NaH2N (P-42_1m), biaxially strained by -0.5% in the (001) plane by rVV10 (remark: without LO-TO splitting) -> highest Γ-point phonon frequency 3267 cm⁻¹; vs measured: unstrained NaH2N (Fddd): highest zone-centre phonon 3258 cm⁻¹ (powder, 295 K, Raman spectroscopy)
Cu3NbSe2Te2 (Cmm2) by DFT-PBEsol -> Debye characteristic temperature from elastic data 231.0 K